crystal	space group	case	theory	result	lab value
KSc29Zr6As28Te14	P-3	-	DFT-r2SCAN	mean atomic volume 25.6 A^3/atom	-
Cr-Co-Pt compound CrCo2Pt4	No. 12	(001) facet, slab: large	DFT-r2SCAN	ΔE_H* (r2SCAN) -0.50 eV; ΔE_O* (r2SCAN) 0.99 eV; r2SCAN adsorption energy of H relative to that of O -1.48 eV	-
Cd2ZnS3	Cmc21	-	DFT-HSE06	theoretical bandgap energy 2.54 eV	-
Mg4RuBr4Cl6	C2/m	-	r2SCAN+rVV10	formation energy per atom -1.72 eV atom⁻¹	-
KNa3Pt4As4S8	No. 1	-	rev-vdW-DF2	crystal density 5.34 g/cm³; energy relative to competing phases 16 meV atom⁻¹	-
TaW4	I4/m	-	DFT-PBEsol	bulk modulus B 300 GPa	-
Zr5Ge3Te	No. 15	-	DFT-r2SCAN	G 64 GPa; Young's modulus 163 GPa	-
magnesium zinc selenide (MgZnSe4)	No. 14	-	DFT-r2SCAN	crystal density 5.16 g/cm³; energy relative to competing phases 71 meV atom⁻¹; cohesion energy 2.92 eV atom⁻¹	-
aluminum tungsten oxide (AlWO4)	No. 12	-	r2SCAN+U	crystal density 7.67 g/cm³; energy relative to competing phases -18 meV atom⁻¹	density = 7.69 g/cm³ (single crystal)
Nb-Ni compound NbNi8	No. 139	(110) facet	DFT-r2SCAN	vacuum work function 4.73 eV	-
HfNb4C3NH	No. 8	-	DFT-PBEsol	crystal density 9.12 g/cm³; energy relative to competing phases 37 meV atom⁻¹; electronic density of states at the Fermi level N(EF) 0.27 per eV per atom	-
Zr-Mn-Ni compound ZrMnNi4	No. 216	(311) facet	DFT-r2SCAN	surface formation energy 2.29 J/m²	-
Cd4Te3Se	No. 31	-	DFT-HSE06	theoretical bandgap energy 1.50 eV	-
Fe-Ga-Al compound Fe4GaAl6	No. 107	-	DFT-r2SCAN	mean atomic volume 13.6 A^3/atom	-
Co3SeS5	No. 4	-	the study of a magnetic slab (r2SCAN)	increase in the most magnetic element's local moment at the surface -0.04 μB	-
TaGeSb	No. 129	-	revTPSS	mean atomic volume 18.8 A^3/atom	-
zinc beryllium sulfide (ZnBe2S3)	No. 9	(33-1) facet	DFT-r2SCAN	surface formation energy 0.63 J/m²	-
MgZnSeS	No. 156	-	DFT-HSE06	theoretical bandgap energy 3.09 eV	-
CdI2-type SiS2	-	-	optB86b-vdW	mean atomic volume 18.3 A^3/atom	SiS2 (I-42d): volume = 21.34 Å³/atom (diffraction)
lutetium indium niobium nitride (Lu15In4NbN20)	No. 160	-	DFT-r2SCAN	mean atomic volume 12.9 A^3/atom	-
iron tin germanide (Fe3SnGe)	No. 166	(0001) facet, slab: large	RPBE	DFT-RPBE adsorption energy E_ads of O -0.07 eV	-
RhV4S8	P-1	-	DFT-r2SCAN	formation energy per atom -1.06 eV atom⁻¹	-
scandium tungsten oxide (Sc2WO6)	No. 13	-	DFT-HSE06	theoretical bandgap energy 4.68 eV	-
MoIr2	Cmcm	-	DFT-r2SCAN	crystal density 18.33 g/cm³; energy relative to competing phases 18 meV atom⁻¹; cohesion energy 6.98 eV atom⁻¹; electronic density of states at the Fermi level N(EF) 0.65 per eV per atom	-
palladium platinum silicide (PdPtSi2)	No. 11	(011) facet	the study of adsorption in HSE06+D4 (starting from r2SCAN's structures)	hydrogen adsorption energy E_ads at the HSE06-D4 level -0.88 eV; CO adsorption energy (HSE06+D4) -0.83 eV; E_ads(H) − E_ads(CO) (HSE06+D4) -0.05 eV	-
Be2GeCN4	No. 82	-	evGW0 from r2SCAN	smallest direct gap from eigenvalue self-consistent GW0 5.42 eV	-
yttrium bismuth gallium oxide (Y2BiGaO7)	No. 2	element: O	DFT-r2SCAN	O vacancy formation energy E_vac at the surface -0.06 eV	-
cesium zinc chloride (Cs3ZnCl5)	No. 140	-	DFT-r2SCAN	crystal density 3.42 g/cm³; energy relative to competing phases -6 meV atom⁻¹; cohesion energy 3.16 eV atom⁻¹	-
aluminum niobium nitride (AlNbN2)	No. 194	-	HSEsol	theoretical Eg^dir 2.01 eV; theoretical SOC-corrected band gap 1.50 eV; crystal density 6.68 g/cm³; energy relative to competing phases 45 meV atom⁻¹	-
KSc5Hf2Se12	C2/m	-	r2SCAN+rVV10	formation energy per atom -1.83 eV atom⁻¹	-
aluminum molybdenum oxide (AlMoO5)	No. 15	-	r2SCAN+U	bulk modulus B 49 GPa	-
ScB3C3	No. 189	-	DFT-r2SCAN	crystal density 2.62 g/cm³; cohesion energy 6.84 eV atom⁻¹	-